Calculated properties

We ran DFT-PBEsol on brannerite-type cadmium metavanadate [C2/m] and found that its volume per atom is 11.8 Å^3/atom. In the lab, it shows a volume of 12.01 Å³/atom (diffraction).